monoclinic zinc tin trioxide (ZnSnO3) (P2/c, no. 13) was studied in PBE, where its shortest distance from Sn to another atom equals 1.978 Å. Within optB86b-vdW, rhombohedral TlInV2O6 (R-3, no. 148) (R-3 order with 0% unlike pairs) (remark: doubtful: it includes the strain energy of another functional's geometry) is found to have an energy of formation of -1.7 eV per atom. Within LDA, half-Heusler TiPtSn (F-43m, no. 216) is found to have a calculated band gap of 0.8 eV. Ga3AlP2As2 (Pmm2) was studied in HSE06@PBE, where its calculated smallest direct gap equals 1.867 eV. Bi2SbSe3 (P3m1) was studied in TPSS (remark: doubtful: it includes the strain energy of another functional's geometry), where its energy of formation equals -0.3 eV per atom. Within LDA, cubic Fe3Ag (Pm-3m, no. 221) is found to have a density of states within about 0.2 eV of the Fermi level of 1.152 states/eV per atom, a spin polarisation near the Fermi level of -2.19 %, a shear modulus (Hill average) of 81.08 GPa, a Young's modulus (Hill average) of 206.5 GPa, an elastic constant C11 of 203.2 GPa and an elastic constant C12 of 125.9 GPa. GaAlN2 (R3m) was studied in LDA, where its elastic constant C33 equals 442.6 GPa and its elastic constant C44 equals 51.43 GPa. hexagonal Mg2InAlO5 (P63/mmc, no. 194) was studied in MACE-MPA-0 (machine-learned potential), where its bulk modulus equals 144 GPa. Within PBE+U, orthorhombic YLu2Fe3O9 (Cmc21, no. 36) is found to have a largest spin moment on one atom of 4.260 μB. Within r2SCAN, cubic perovskite caesium cadmium fluoride (+2% uniaxial strain along [110]) is found to have a lowest optical phonon at the zone centre (negative if imaginary) of 77.10 cm⁻¹. trigonal GeSb4Te4 (P-3m1, no. 164) was studied in PET-OMat-S (machine-learned potential) (remark: doubtful: it includes the strain energy of another functional's geometry), where its energy of formation equals -0.1 eV per atom. Within PBE0@PBE, rhombohedral ordered In0.5Al1.5O3 (R3, no. 146) (+0.75% biaxial strain in the (10-10) plane) is found to have a calculated smallest direct gap of 5.905 eV. Within PBEsol, monoclinic Y2Sc3N5 (C2/m, no. 12) (+1.6% uniaxial strain along [100]) is found to have an energy relative to the unstrained cell of 3.320 meV/atom and a uniaxial stress, positive in tension of 5.498 GPa. orthorhombic TiCrO4 (Pmn21, no. 31) (+1.5% shear strain between [010] and [001]) was studied in HSE06, where its net moment equals 0.3 μB per atom. Within LDA, monoclinic Ge2CdZnO4 (Pm, no. 6) (remark: doubtful) is found to have a hole mass (harmonic mean over directions) of 1.453 m_e. matlockite-type BaFCl was studied in HSE06@PBE, where its calculated band gap equals 6.9 eV. Within PBEsol, Si4CSn3 (Pm) (+2% uniaxial strain along [010]) is found to have a volume of 22 Å³ per atom. hexagonal KCo2Ga9 (P6/mmm, no. 191) was studied in PBEsol, where its volume equals 17 Å³ per atom. Within r2SCAN+SOC, a sheet of MoReS4 (-1.5% biaxial strain in its plane) is found to have a work function of 4.5 eV. Within rev-vdW-DF2, tetragonal Sr3Co2Se5Cl2 (I4/mmm, no. 139) is found to have a density of states within about 0.4 eV of the Fermi level of 0.581 states/eV per atom. Within PET-OMat-S (machine-learned potential), orthorhombic Sc2YGaN4 (Pmmm, no. 47) (on the lattice of Sc2InGaN4) (remark: without LO-TO splitting) is found to have a top optical phonon of 603 cm⁻¹. tetragonal Na2Mg5Sn3 (I4/mmm, no. 139) (+1.5% biaxial strain in the (001) plane) was studied in MACE-MPA-0 (machine-learned potential), where its volume equals 26 Å³ per atom. Within PET-MAD-S 1.6 (machine-learned potential), monoclinic Ta2Nb2AsP3 (C2, no. 5) (-2% uniaxial strain along [010]) is found to have a volume of 16 Å³ per atom. Within WC, hexagonal cadmium(II) telluride (P63mc, no. 186) is found to have a lowest optical phonon at the zone centre (negative if imaginary) of 22.30 cm⁻¹. 4H-metallic silver (+0.75% uniaxial strain along [1-100]) was studied in MACE-MPA-0 (machine-learned potential), where its lowest optical phonon at the zone centre (negative if imaginary) equals 45.34 cm⁻¹. monoclinic WSMoO9 (P2/m, no. 10) was studied in PBE, where its volume equals 13 Å³ per atom. Experimentally, AgNO2 (Imm2) has a formation enthalpy of -45.2 kJ/mol, or -0.117 eV per atom (at 298 K). Within PBEsol+D3, orthorhombic silver(I) nitrite (AgNO2) (Imm2, no. 44) is found to have an energy of formation of -0.3 eV per atom. rhombohedral Ca3Zn2O5 (R-3m, no. 166) was studied in MACE-MPA-0 (machine-learned potential), where its shear modulus (Hill average) equals 37.40 GPa, its Young's modulus (Hill average) equals 102.2 GPa, its elastic constant C11 equals 197.2 GPa, its elastic constant C12 equals 108.1 GPa, its elastic constant C13 equals 76.04 GPa and its elastic constant C33 equals 237.1 GPa. MgCd2ZnO4 (Amm2) was studied in PBE, where its mean electron mass equals 0.12 electron masses. rhombohedral ordered Mg0.5Zn0.5O (R3m, no. 160) (at 8 GPa) was studied in LDA, where its mean electronic relative permittivity equals 3.777. Experiment gives unstrained ScFeO3 (R3c) an ordered moment of 3.71 μB (for Fe, roughly, at 5 K). Within WC, ScFeO3 (R-3) (on the lattice of GaFeO3) is found to have a largest spin moment on one atom of 3.809 μB. Within r2SCAN, monoclinic SnGa4Se7 (Pc, no. 7) (remark: doubtful) is found to have a hole mass (harmonic mean over directions) of 1.678 m_e.